Simulation summary

Measurements on HfO2 (P21/c) find a volume of 11.53 Å³/atom (diffraction). cotunnite HfO2 (Pnma) was studied in hybrid DFT (HSE06), where its volume equals 9.9 Å³ per atom. Within DFT (r2SCAN), ScRe (P4/nmm) (NSP calculation) is found to have a formation energy of -0.16 eV per atom. KLa2Cu2As3 (P63/mmc) was studied in DFT (r2SCAN), where its net magnetic moment equals 0.00 μB per atom. WCr2RuRh6 (Amm2) was studied in DFT (r2SCAN), where its density equals 12.16 g/cm³, its cohesive energy equals 5.50 eV/atom and its states at Fermi level equals 0.935 per eV per atom.